Formula, Space group, Case, Theory, Remark, Result, experimental value
ScHgGaO4, R3m, "(11-20) surface, 5.0 Å film", DFT-PBEsol, -, ionization potential (IP) 6.76 eV, -
(010)-oriented InYB2N4 surface, Cm, 5.8 Å film, HSE06@PBE, -, ionization potential (IP) 5.15 eV, -
beta-TeO2, Pbca, "sheet, 2 layers", HSE06@PBE, -, calculated minimum direct band gap 3.401 eV, "TeO2 (Pbca): band gap = 3.7 eV (nanostructure, 2 layers)"
SnSc2GeSb2Te8, C222, -, DFT-PBEsol, -, volume per atom 30.3 Å3/atom, -
(010)-oriented SnSiO4 surface, Cmmm, 6.4 Å film, DFT-PBE, -, ionization potential (IP) 7.53 eV, -
Pt2VSe6, C2/m, "2D slab, 1 layer", PBE+D3(BJ), -, average nearest-neighbor distance 2.515 Å; vertical height h between the lowest and highest atoms 2.961 Å; lattice parameter along the a axis 3.597 Å; b 18.61 Å, -
Li3Al2, -, "(10-11) film, about 11 Å thick ({411} on the underlying cubic axes)", rSCAN, -, calculated band gap Eg 0.00 eV, -
(100)-oriented TaAlO4 surface, C2/m, 17.4 Å film, HSE06@PBE, -, ionization potential (IP) 8.80 eV, -
(10-10)-oriented wurtzite CdTe surface, P63mc, 11.9 Å film, HSE06@PBE, -, calculated band gap Eg 1.95 eV, "CdTe (P63mc): band gap = 1.47 eV (film, UV-Vis absorption)"
(010)-oriented MoWTaP3 surface, Amm2, 6.5 Å film, DFT (r2SCAN), -, calculated band gap Eg 0.00 eV, -
Bi2SbGaTe6, Cm, "2D slab, 1 layer", rev-vdW-DF2, doubtful, ionization potential (IP) 5.25 eV, -
(11-20)-oriented SnSiC2 surface, R3m, 6.7 Å film, DFT-PBE, -, average nearest-neighbor distance 1.913 Å; separation of the film's two opposite outermost atomic planes 5.469 Å; shortest interatomic distance d_min 1.818 Å, -
AlIn3, Pm-3m, -, DFT (r2SCAN), doubtful: the cell and its end members may not have kept one structure, mixing energy relative to Al and In in the Fm-3m structure 141.3 meV atom⁻¹, -
GaIn3TeSe3, P3m1, -, PBE+D3(BJ), -, lattice parameter along the a axis 4.045 Å; length of lattice vector c 16.73 Å, -
Al6CoIr5, Cmmm, "neutral V_{Al} (next to 6 Al, 1 Co and 7 Ir), 36-atom cell", DFT-PBE, -, average outward displacement of the defect's nearest neighbors -0.020 Å; largest displacement magnitude among host-lattice atoms 0.071 Å, -
WTiMo2S8, P-6m2, "neutral Ar interstitial, 36-atom cell, from the pure elements", r2SCAN+D3(BJ), -, defect formation enthalpy ΔHf 1.97 eV, -